First-principles data

crystal; symmetry; system; measured; theory; calculated E_g [eV]
KF; Fm-3m; -; band gap 10.9 eV (rocksalt, 80 K, direct, Γ15(3/2)-Γ1 interband threshold, optical absorption); HSEsol; 8.27
Sr2CaWO6; P21/c; on the r2SCAN structure; band gap 3.51 eV (double perovskite, powder, optical gap quoted from earlier work); DD-RSH-CAM with spin-orbit coupling; 5.96